DFT results

When KIrS2 (space group P-3m1) is calculated with MACE-MPA-0+D3(BJ) (machine-learned potential), the C44 is 28.53 GPa, the Poisson's ratio (Voigt–Reuss–Hill average) is 0.268, the speed of sound (longitudinal, polycrystalline) is 4.484 km s⁻¹, the polycrystalline shear wave velocity is 2.526 km s⁻¹ and the θD from the mean sound velocity is 307.5 K.

When WMo2O8 (space group P-3m1) (+2% biaxial strain in the (001) plane) is calculated with r2SCAN-L, the N(E) within ~0.4 eV of EF is 0.310 states/eV per atom.

We ran r2SCAN+rVV10 on NaNCO (space group Cmcm) and found that its θD from the mean sound velocity is 359.6 K.

When unstrained CuGaO2 (Pna21) is measured, the band gap is 1.47 eV (powder, diffuse reflectance absorption edge). We ran evGW0@PBEsol on delafossite copper(I) gallium oxide (space group R-3m) (under +1.12% shear between [1-100] and [0001]) and found that its calculated direct gap Eg,dir is 3.380 eV.